Simulation summary

1. SrCaPb4Sn2Te8 (I4/mmm): DFT (PBEsol) volume per atom 33.1 Å3/atom
2. Sc₄Pd₂AgIn (C2/m): SOGGA volume per atom 18.8 Å3/atom
3. monoclinic CGe$_{4}$Si$_{9}$ (Cm, No. 8): HISS volume per atom 18.8 Å3/atom
4. RuBiPb (Fdd2): HISS volume per atom 23.7 Å3/atom
5. triclinic AsP$_{2}$Sr (P$\bar{1}$, No. 2): HSE06 hybrid DFT volume per atom 23.5 Å3/atom
6. orthorhombic AgCs$_{2}$S$_{4}$V (Fddd, No. 70): DFT (PBEsol) volume per atom 29.9 Å3/atom; vs measured: volume 30.87 Å³/atom (diffraction)
7. tetragonal NiPb$_{3}$Sr (I4mm, No. 107): DFT (PBEsol) volume per atom 26.6 Å3/atom
8. orthorhombic Cd$_{3}$In$_{2}$MnRh$_{6}$ (Cmmm, No. 65): r2SCAN meta-GGA volume per atom 16.1 Å3/atom
9. tetragonal Mo$_{4}$PtTa$_{5}$ (P4/mmm, No. 123): EAM (force field) volume per atom 16.9 Å3/atom
10. Rb2PdH4 (I4/mmm): HISS volume per atom 21.4 Å3/atom; vs measured: Rb2PdH4 (P42/mnm): volume 20.60 Å³/atom (diffraction)
11. Al4Co (C2/m): EAM (force field) volume per atom 15.0 Å3/atom
12. tetragonal ClCs$_{2}$N$_{3}$ (P4/mbm, No. 127): HSE06 hybrid DFT volume per atom 27.1 Å3/atom
13. monoclinic Au$_{2}$BaCaSb$_{2}$ (C2/m, No. 12): r2SCAN meta-GGA volume per atom 28.2 Å3/atom
14. Hf4CN (I-4m2): MACE-MPA-0 (machine-learned potential) volume per atom 15.9 Å3/atom
15. NiPdSn8 (C222): r2SCAN meta-GGA volume per atom 23.5 Å3/atom
16. cubic STO: MACE-MPA-0+D3(BJ) (machine-learned potential) volume per atom 12.0 Å3/atom; vs measured: volume 11.85 Å³/atom (diffraction)
17. monoclinic Cd$_{2}$SSe$_{3}$Sn (Cm, No. 8): HSE06 hybrid DFT volume per atom 29.6 Å3/atom
18. orthorhombic Al$_{3}$In$_{3}$Rh$_{2}$ (Pmc2$_{1}$, No. 26): PET-OMat-S (machine-learned potential) volume per atom 18.8 Å3/atom
19. baryte-type cesium permanganate: r2SCAN+rVV10 volume per atom 18.2 Å3/atom; vs measured: volume 19.32 Å³/atom (diffraction)
20. trigonal GeSnV (P3$_{2}$12, No. 153): HSE06 hybrid DFT volume per atom 17.0 Å3/atom
21. triclinic I$_{12}$K$_{3}$RbSn$_{2}$ (P1, No. 1): MACE-MPA-0 (machine-learned potential) volume per atom 45.2 Å3/atom
22. orthorhombic Lu$_{2}$O$_{7}$TiZr (Imma, No. 74): DFT (PBEsol) volume per atom 11.9 Å3/atom
23. hexagonal PtTiY (P$\bar{6}$2m, No. 189): r2SCAN+D3(BJ) volume per atom 20.3 Å3/atom
24. orthorhombic Au$_{4}$BiK$_{8}$P$_{2}$Sb (Imm2, No. 44): MACE-MPA-0 (machine-learned potential) volume per atom 32.8 Å3/atom
25. triclinic Al$_{5}$O$_{36}$Sc$_{3}$Y$_{16}$ (P1, No. 1): MACE-MPA-0+D3(BJ) (machine-learned potential) volume per atom 14.1 Å3/atom
26. cubic BCo$_{6}$Ta$_{2}$ (Fm$\bar{3}$m, No. 225): r2SCAN meta-GGA volume per atom 11.0 Å3/atom
27. IrCu (C2/m): PET-OMAD-S (machine-learned potential) volume per atom 12.9 Å3/atom
28. orthorhombic Mg$_{2}$Pd$_{3}$Pt (Cmmm, No. 65): r2SCAN+SOC volume per atom 15.4 Å3/atom
29. monoclinic Mo$_{4}$S$_{3}$Te$_{5}$ (Cm, No. 8): rev-vdW-DF2 volume per atom 22.7 Å3/atom
30. tetragonal Pt$_{8}$W (I4/mmm, No. 139): DFT (PBEsol) volume per atom 15.0 Å3/atom
31. Ag2Cu3 (P4/mmm): EAM (force field) volume per atom 13.9 Å3/atom
32. rhombohedral As$_{2}$BaHf (R$\bar{3}$m, No. 166): PET-OMat-S (machine-learned potential) volume per atom 27.0 Å3/atom